Compound	Symmetry	Theory	Remark	Computed electronic band gap [eV]	lab value
Ag4ZrS4	P-43m, #215	HSEsol	-	1.49	-
NaTm2AgTe4	C2/m, #12	HSEsol	4f levels left out	1.58	-
Lu5Pt2In4	Pbam, #55	r2SCAN	-	0.00	-
CaTaF7	Imma, #74	HSE06	-	7.04	-
NaAgF4	I4/mcm, #140	G0W0 with spin-orbit coupling	-	5.18	-
PtTeSe	P21	HSE06	-	1.62	-
chalcopyrite CuInS2	I-42d	HSE06	-	1.29	band gap = 1.5 eV (chalcopyrite, 298 K)
AgVCl3	P63/mmc, #194	r2SCAN+U+rVV10	-	0.44	-
ordered GeSe0.5S0.5	Pmc21, #26	HSE06	-	0.41	GeSe0.5S0.5 (alloy, Pnma): band gap = 1.38 eV (polarised absorption and photoreflectance)
FrBiF6	Fm-3m	G0W0 with spin-orbit coupling	-	8.04	-
InVBr3	R-3c, #167	r2SCAN+U+rVV10	-	2.63	-
ordered BeI1.5Br0.5	P21, #4	HSE06	-	5.21	-